Simulation summary

GGA-PBE run on Cr4TaHfN6 in P3m1, no. 156, neutral antisite Cr on the Ta sublattice, 48-atom supercell (remark: not the ground state) finished: density of states within about 0.4 eV of the Fermi level = 0.550 states/eV per atom, spin polarisation near the Fermi level = 26.47 %, net spin moment of the cell = 32.99 μB, largest spin moment on one atom = 1.749 μB
GGA-PBEsol run on NiPtCo(100) surface in P4/nmm, no. 129, film 3.9 angstroms in thickness finished: density of states within about 0.2 eV of the Fermi level = 1.406 states/eV per atom, spin polarisation near the Fermi level = -59.03 %, largest spin moment on one atom = 1.939 μB
GGA-PBE run on ZrSiC2(010) surface in Pmc2_1, no. 26, film 6.2 angstroms in thickness finished: mean distance to the nearest neighbour = 1.968 Å, distance between the film's outermost nuclei = 4.023 Å, shortest distance between two atoms = 1.917 Å
MACE-MPA-0 (machine-learned potential) run on Cd3ZnO4 in C2/m, (010) surface, 6.6 Å film finished: surface energy = 1.0 J/m2
RPBE run on AlSb in F-43m, (110) surface, 13.1 Å film (remark: doubtful: it includes the strain energy of another functional's geometry) finished: surface energy = 0.5 J/m2
DFT-LDA run on ZnCdS2 in P3m1, no. 156 finished: calculated band gap = 1.0 eV
PET-OMat-S (machine-learned potential) run on Mo3WN4 in P-3m1, no. 164, substitutional Bi on the W site, 1 out of 4 finished: substitution energy = 5.5 eV
SevenNet-l3i5 (machine-learned potential) run on HfReS2Te2 in Imm2, (110) surface, 5.3 Å film finished: surface energy = 0.3 J/m2
GGA-PBE run on ZnGeP2 in P-4m2, no. 115, neutral Zn vacancy, 32-atom host supercell, chemical potentials taken from the elemental phases (remark: doubtful: it includes the strain energy of another functional's geometry) finished: formation energy = 2.4 eV
MACE-MPA-0 (machine-learned potential) run on Al2PAs in P3m1, no. 156, substitutional Te on the As site, 1 out of 9 finished: substitution energy = 0.1 eV
GGA-PBEsol run on NbGa2SbO8 in Cm, no. 8, neutral O vacancy (site 8 of 8), 36-atom host supercell, chemical potentials taken from the elemental phases finished: formation energy = 5.2 eV
GGA-PBEsol run on AlInPAs in Pmn2_1, no. 31 finished: bulk modulus = 69 GPa
GGA-PBEsol run on body-centered cubic Nb finished: volume = 17 Å³/atom; vs lab value: volume = 18.56 Å³/atom (diffraction)
GGA-PBE run on VTiO4(100) surface in Cmmm, no. 65, film 9.7 angstroms in thickness (remark: doubtful: it includes the strain energy of another functional's geometry) finished: surface energy = 0.6 J/m2
r²SCAN run on In in I4/mmm finished: density of states within about 0.4 eV of the Fermi level = 0.416 states/eV per atom
rVV10 run on Y2Ge2Te5 in P-3m1, no. 164, substitutional Al on the Ge site, 1 out of 8 finished: substitution energy = 0.1 eV
GGA-PBE run on MoSnCu2S6 in R3, no. 146, neutral antisite Mo on the Cu sublattice (6-fold site), 30-atom supercell finished: density of states within about 0.4 eV of the Fermi level = 0.453 states/eV per atom
PBE+D3(BJ) run on demicheleite-(Br) (BiSBr) in Pnma, Hf substituting for Bi, 1 in 8 finished: substitution energy = -1.6 eV
DFT-LDA run on IrTiO4(100) surface in Cmmm, no. 65, film 12.8 angstroms in thickness finished: density of states within about 0.2 eV of the Fermi level = 0.458 states/eV per atom
DFT-LDA run on Hf3Zr2N5 in C2/m, O substituting for N (site 2 of 3), 1 in 15 finished: density of states within about 0.4 eV of the Fermi level = 0.318 states/eV per atom
r2SCAN+rVV10 run on BiMgK(100) surface in P4/nmm, no. 129, film 12.2 angstroms in thickness finished: ionization energy = 3.7 eV
r2SCAN+rVV10 run on ZnGaInO4(11-20) surface in R3m, no. 160, film 6.7 angstroms in thickness finished: surface energy = 1.4 J/m2
GGA-PBE run on RhLaSi3(100) surface in I4mm, no. 107, film 6.4 angstroms in thickness finished: mean distance to the nearest neighbour = 2.545 Å, distance between the film's outermost nuclei = 4.418 Å, shortest distance between two atoms = 2.325 Å
GGA-PBEsol run on HfSiO4 in Cmmm, Ag substituting for Si, 1 in 4 finished: substitution energy = 8.3 eV
GGA-PBEsol run on tetragonal WSi2 in I4/mmm, (101) surface, 12.0 Å film finished: work function = 5.1 eV; vs lab value: WSi2 (I4/mmm): work function = 4.62 eV
r²SCAN run on GeZrO4(100) surface in Cmmm, no. 65, film 6.5 angstroms in thickness finished: electron affinity = 6.0 eV
GGA-PBE run on HfTi2NbN4 in Pmm2, neutral Nb vacancy, 32-atom cell finished: density of states within about 0.4 eV of the Fermi level = 0.385 states/eV per atom
r2SCAN+D3(BJ) run on BaSe2(010) surface in C2/c, no. 15, film 12.0 angstroms in thickness finished: electron affinity = 3.2 eV
GGA-PBEsol run on Al3Rh in Pm-3m, no. 221, substitutional Ni on the Rh site, 1 out of 8 finished: density of states within about 0.4 eV of the Fermi level = 0.343 states/eV per atom
DFT-LDA run on Mn3As2 in C2/m, no. 12 finished: density of states within about 0.4 eV of the Fermi level = 1.018 states/eV per atom, spin polarisation near the Fermi level = -14.85 %, largest spin moment on one atom = 2.889 μB; vs lab value: ordered moment = 4.48 μB (for Mn, give or take 0.13, the largest of four Mn sites, at 3 K, by neutron diffraction, on a powder)
DFT-LDA run on SiSn in P1, neutral H interstitial, 32-atom cell finished: density of states within about 0.4 eV of the Fermi level = 0.133 states/eV per atom
DFT-LDA run on MoZrN2 in P-6m2, no. 187 finished: density of states within about 0.4 eV of the Fermi level = 0.417 states/eV per atom